How well do first-principles methods describe RbSbBrF3 (P-1)?

Density: calculated: r2SCAN+rVV10 4.42 g/cm³; DFT (PBE) 3.87 g/cm³; HSE06 hybrid DFT 4.002 g/cm³; r2SCAN meta-GGA 4.23 g/cm³; HSE06+D3 4.4 g/cm³ | experiment: 4.23 g/cm³ (triclinic, single crystal, measured density)
Volume: calculated: DFT (PBE) 24.62 Å³/atom; SevenNet-l3i5 (machine-learned potential) 24.13 Å³/atom; r2SCAN+rVV10 21.54 Å³/atom; HSE06+D3 21.66 Å³/atom; DFT (PBEsol) 22.19 Å³/atom; r2SCAN meta-GGA 22.53 Å³/atom; HSE06 hybrid DFT 23.8 Å³/atom | experiment: 22.29 Å³/atom (diffraction)